Simulation summary

Mg2ScWO6 in R3 (R3 order with 12% unlike pairs) was studied in DFT (PBEsol), where its E<sub>form</sub> equals -2.57 eV per atom.

Sn4Ga2S in C2/m was studied in DFT (PBEsol), where its E<sub>form</sub> equals -0.06 eV per atom.

Within PET-OMat-S (machine-learned potential), Ga1 Mn1 Ni2 in P4/mmm, No. 123 (remark: not the ground state) is found to have an E<sub>form</sub> of -0.27 eV per atom. When Ga1 Mn1 Ni2 (Fm-3m) is measured, the formation enthalpy is -119 kJ/mol, or -0.309 eV per atom (give or take 0.04, by high-temperature direct reaction calorimetry).

Within HSE06 hybrid DFT, Al1 Cs2 H5 in P4/mmm, No. 123 (remark: doubtful: it includes the strain energy of another functional's geometry) is found to have an E<sub>form</sub> of -0.27 eV per atom.

Nb1 Sb1 Te1 in P4/nmm, No. 129 was studied in HSE06 hybrid DFT (remark: doubtful: it includes the strain energy of another functional's geometry), where its E<sub>form</sub> equals -0.04 eV per atom.

Within r2SCAN meta-GGA, Pb2Zn4SSe5 in P3m1 is found to have an E<sub>form</sub> of -0.68 eV per atom.

Within r2SCAN meta-GGA, Ag1 F3 Mn1 in Pm-3m, No. 221 (remark: doubtful) is found to have an E<sub>form</sub> of -2.16 eV per atom.

Within HSE06 hybrid DFT, Co3 Cu1 Mo1 Ta1 in R3m, No. 160 is found to have an E<sub>form</sub> of -0.01 eV per atom.

Within r2SCAN meta-GGA, Al5 Nb1 Ni1 Ru5 in I-4m2, No. 119 is found to have an E<sub>form</sub> of -0.74 eV per atom.

Within r2SCAN meta-GGA, F1 Sm1 Te1 in P4/nmm, No. 129 (remark: doubtful: it includes the strain energy of another functional's geometry) is found to have an E<sub>form</sub> of -2.76 eV per atom.

Within SCAN, C4 O2 Se4 in P2<sub>1</sub>/c, No. 14 (remark: doubtful: it includes the strain energy of another functional's geometry) is found to have an E<sub>form</sub> of 0.00 eV per atom.

Within r2SCAN meta-GGA, C1 Ge1 Si3 in C2/m, No. 12 is found to have an E<sub>form</sub> of 0.33 eV per atom.

Cl1 H4 In1 Na2 O4 in P4/nmm, No. 129 was studied in SevenNet-l3i5+D3(BJ) (machine-learned potential), where its E<sub>form</sub> equals -1.40 eV per atom.

Within DFT-LDA, Co3 Ir2 Si5 in C2/m, No. 12 (remark: doubtful: it includes the strain energy of another functional's geometry) is found to have an E<sub>form</sub> of -0.48 eV per atom.

Within DFT (PBEsol), Sb2 W1 Zr6 in P-62m, No. 189 is found to have an E<sub>form</sub> of -0.45 eV per atom.

Within SevenNet-0 (machine-learned potential), Pd1 Si2 Sr1 in Cmcm, No. 63 is found to have an E<sub>form</sub> of -0.64 eV per atom.

Al2 Ca1 Te4 in P-42m, No. 111 was studied in DFT (PBEsol), where its E<sub>form</sub> equals -0.62 eV per atom.

La2RhIn4Si2 in I4/mmm was studied in HSE06 hybrid DFT, where its E<sub>form</sub> equals -0.61 eV per atom.

Within MACE-MPA-0 (machine-learned potential), Hf1 Ir1 Si1 in P-62m, No. 189 is found to have an E<sub>form</sub> of -1.04 eV per atom.

Ag2 Pt3 Ti1 in Cmmm, No. 65 was studied in DFT (PBEsol), where its E<sub>form</sub> equals -0.42 eV per atom.

Within BEEF-vdW, As1 Cd1 N1 Si1 in I2<sub>1</sub>2<sub>1</sub>2<sub>1</sub>, No. 24 is found to have an E<sub>form</sub> of -0.15 eV per atom.

Within r²SCAN+D4, HgCl2 in P-3m1 (remark: doubtful: it includes the strain energy of another functional's geometry) is found to have an E<sub>form</sub> of -0.76 eV per atom. In the lab, HgCl2 (Pnma) shows a formation enthalpy of -224.3 kJ/mol, or -0.7749 eV/atom (298.15 K).

Within DFT (PBEsol), C5 O1 Ti6 in C2/m, No. 12 is found to have an E<sub>form</sub> of -1.28 eV per atom.

Mg2 Se3 Te2 Zn3 in R3m, No. 160 was studied in DFT (PBEsol), where its E<sub>form</sub> equals -0.71 eV per atom.

Within rSCAN, In2BiSb in P-4m2 (remark: doubtful: it includes the strain energy of another functional's geometry) is found to have an E<sub>form</sub> of -0.16 eV per atom.

Within OFR2, Cu1 Pb1 Se3 Sn1 in P2<sub>1</sub>/m, No. 11 (remark: doubtful: it includes the strain energy of another functional's geometry) is found to have an E<sub>form</sub> of -0.38 eV per atom.

YLuFe2CGe2 in Cm was studied in PET-OMat-S (machine-learned potential), where its E<sub>form</sub> equals -0.62 eV per atom.

Within DFT (PBEsol), In1 N2 Sc1 in P3m1, No. 156 is found to have an E<sub>form</sub> of -0.90 eV per atom.

Ca2AsI in P3m1 was studied in DFT (PBEsol), where its E<sub>form</sub> equals -1.44 eV per atom.

Within HSE06 hybrid DFT, As2 In5 N1 Sb2 in R3m, No. 160 is found to have an E<sub>form</sub> of 0.01 eV per atom.

Within DFT (PBEsol), Fe1 Mn3 Ni3 in R3m, No. 160 is found to have an E<sub>form</sub> of 0.01 eV per atom.

Within MACE-MPA-0 (machine-learned potential), Co3 Ge1 Os2 in P-3m1, No. 164 is found to have an E<sub>form</sub> of 0.20 eV per atom.